| formula | space group | case | functional | remark | highest zone-center phonon [cm⁻¹] | experimental value |
|---|---|---|---|---|---|---|
| Fr₂HfF₆ | P-3m1 | - | PET-MAD-S 1.6 (machine-learned potential) | without LO-TO splitting | 556 | - |
| Hg₄S₂SeTe | I-4 | - | r2SCAN | without LO-TO splitting | 252 | - |
| BaMgTiSe₄ | P4/nbm | - | r2SCAN | without LO-TO splitting | 381 | - |
| K₅LiO₂Po | P4/mmm | - | PBEsol | without LO-TO splitting | 778 | - |
| Pt₄S₂Se₅Te | P3m1 | biaxially strained by +1.5% in the (0001) plane | r2SCAN+D3(BJ) | without LO-TO splitting | 305 | - |
| zinc blende ZnO | - | -2.4% [110] uniaxial strain | Tersoff (force field) | without LO-TO splitting | 660 | unstrained ZnO (P63mc): highest zone-centre phonon 551.7 cm⁻¹ (single crystal, 10 K, inelastic neutron scattering) |
| Ga₆As₅Sb | P3m1 | - | PBEsol | without LO-TO splitting | 264 | - |
| GeSi₄C | Imm2 | - | HSE06 | without LO-TO splitting | 610 | - |
| Ru₃HgSiGe | I4/mmm | - | PBEsol | without LO-TO splitting | 331 | - |
| HfTiMoPd | P4mm | - | PBEsol | without LO-TO splitting | 278 | - |
| B3N2P | Imm2 | +2.4% biaxial strain in the (100) plane | r2SCAN | without LO-TO splitting | 951 | - |
| La₂Ru₂GeSi | P4mm | under 4 GPa pressure | r2SCAN | without LO-TO splitting | 352 | - |
| Ag₄Au₂TaNbS₈ | P-4m2 | biaxially strained by -3% in the (001) plane | HSE06 | without LO-TO splitting | 403 | - |
| chalcopyrite ZnGeP₂ | I-42d | biaxially strained by +0.5% in the (110) plane | PBEsol | without LO-TO splitting | 383 | unstrained ZnGeP2 (I-42d): highest zone-centre phonon 399 cm⁻¹ (optical phonon spectroscopy) |
| α-PbO | - | [100] axis strained by +1.6%, remaining dimensions unchanged | rVV10 | without LO-TO splitting | 375 | - |
| Hf₂NiAl | Pmm2 | - | PET-OMat-S (machine-learned potential) | without LO-TO splitting | 332 | - |
| Hf2VSe4Te2 | P3m1 | - | r2SCAN+rVV10 | without LO-TO splitting | 249 | - |
| Mg2Zn2SnGeO8 | C2/m | - | PBEsol | without LO-TO splitting | 659 | - |
| CsLiZn₂P₂ | P-3m1 | - | PET-OMat-S (machine-learned potential) | without LO-TO splitting | 316 | - |
| PTe | I4/mmm | - | rVV10 | without LO-TO splitting | 367 | - |
| SbRh3 | Pm-3m | -1.2% biaxial strain in the (001) plane | r2SCAN | without LO-TO splitting | 239 | - |
| Cd₃ZnO₄ | Pm | shear strain of +1.8% between the [001] and [010] directions | PBEsol | without LO-TO splitting | 497 | - |
| YScO4 | Cm | at 6 GPa | r2SCAN | without LO-TO splitting | 945 | - |
| BaAg₄Sb₂ | R-3m | fixed SrAg₄Sb₂ cell | PBEsol | without LO-TO splitting | 157 | - |
| Ca₂Zn₂In | Immm | - | PET-MAD-S 1.6 (machine-learned potential) | without LO-TO splitting | 195 | - |
| Ta2O5 | C2/m | at 6 GPa | PBEsol | without LO-TO splitting | 998 | - |
| Cd₄SSe₂Te | I-42m | - | PET-MAD-S 1.6+D3(BJ) (machine-learned potential) | without LO-TO splitting | 265 | - |
| PdGa2 | I4/mcm | - | HSE12s | without LO-TO splitting | 243 | - |
| In₂PSb | P3m1 | - | PBEsol | without LO-TO splitting | 313 | - |
| K4Sr4AsPBi2 | I4mm | - | HSEsol | without LO-TO splitting | 196 | - |
| Sr₃Zn₄ | Immm | - | HSE06 | without LO-TO splitting | 150 | - |
| SO₃ | P2₁/c | - | PET-OMat-S+D3(BJ) (machine-learned potential) | without LO-TO splitting | 1431 | - |